Q: What does r2SCAN give for BaGa4 in I4/mmm?
A: The lattice constant a is 4.566 Å and the lattice constant c is 10.727 Å.
Experimentally, it has a = 4.56, c = 10.81 Å (diffraction).

Q: What does r2SCAN+rVV10 give for rock salt GaN with Sc on 50% of the cation sites (stress-free, one quasi-random Ga24Sc24N48 cell)?
A: The lattice constant a is 4.363 Å.

Task: estimate the r2SCAN+rVV10 result for rs-AlN with 25 cation% Zn and 25 cation% Ti (0 GPa, Al$_{24}$Zn$_{12}$Ti$_{12}$N$_{48}$ quasirandom supercell, single configuration) (remark: not checked against measurements).
Answer: lattice constant a 4.165 Å

Q: What does PBEsol give for an anatase TiO$_{2}$ supercell of 8 formula units with 1 In and 1 Ta substituting for Ti (lowest-energy configuration found, zero stress, space group P2, axes of the ideal anatase cell with a ≤ b) (remark: not checked against measurements; its symmetry isn't settled)?
A: The lattice constant a is 3.808 Å, the lattice constant b is 3.808 Å, the lattice constant c is 9.876 Å and the volume per formula unit is 35.81 Å³.

Task: estimate the HSE06 result for Ga-substituted wurtzite AlN (50% cation-site substitution) (0 GPa, Al$_{24}$Ga$_{24}$N$_{48}$ quasirandom supercell, single configuration) (remark: not checked against measurements).
Answer: lattice constant a 3.143 Å and lattice constant c 5.081 Å

Q: What does r2SCAN give for Mg and Zr co-doped wurtzite Al$_{0.75}$Sc$_{0.25}$N (2.08% and 2.08% of cation sites, respectively) (0 GPa, Al$_{34}$Sc$_{12}$ZrMgN$_{48}$ quasirandom supercell, single configuration) (remark: not checked against measurements)?
A: The lattice constant a is 3.239 Å and the lattice constant c is 5.024 Å.

Task: estimate the r2SCAN result for Zr-doped wurtzite Al$_{0.75}$Sc$_{0.25}$N with Zr on 6.25% of cation sites and charge-compensating vacancies on 2.08% of cation sites ((0001) film, +1% epitaxial strain, one Al$_{32}$Sc$_{12}$Zr$_{3}$N$_{48}$ SQS supercell) (remark: not checked against measurements).
Answer: lattice constant a 3.311 Å and lattice constant c 4.892 Å

Task: estimate the PBEsol result for Y/Cl co-substituted anatase TiO$_{2}$ with 2 Y on the Ti sublattice and 2 Cl on the O sublattice per 8 f.u. (lowest-energy configuration found, relaxed to zero stress, space group P-1, parent anatase axes with a ≤ b) (remark: not checked against measurements; functionals give different forms of the anatase cell).
Answer: lattice constant a 3.849 Å, lattice constant b 3.931 Å, lattice constant c 10.627 Å, volume per formula unit 39.73 Å³ and largest deviation of a cell angle from 90° 6.4 degrees